Computed values

Within HSE, CaBi2Sb2O9 in Fmm2 is found to have a calculated bandgap of 2.47 eV. Experiment gives TlCl (Pm-3m) a band gap of 3.2 eV (single crystal, luminescence excitation spectra). TlCl in Cmcm was studied in HSE, where its calculated bandgap equals 3.10 eV. Within HSE, ScCuZnP2 in P3m1 is found to have a calculated bandgap of 0.39 eV. Experiment gives LaTaON2 (monoclinic perovskite, C2/m) a band gap of 1.95 eV (powder, UV-vis diffuse reflectance). Within DD-r2SCANH with spin-orbit coupling, LaTaON2 in Cc is found to have a calculated bandgap of 2.25 eV. ordered Mg0.5Zn0.5SiO3 in C2/c was studied in an optimally tuned hybrid with spin-orbit coupling, where its calculated bandgap equals 7.71 eV. Al2TeS2 in Imm2 was studied in r2SCAN+rVV10, where its calculated bandgap equals 0.29 eV. Within r2SCAN+rVV10, GeSb2Se3S in R3m is found to have a calculated bandgap of 0.53 eV. Within HSE, NaSc(SO4)2 in P3 is found to have a calculated bandgap of 6.65 eV.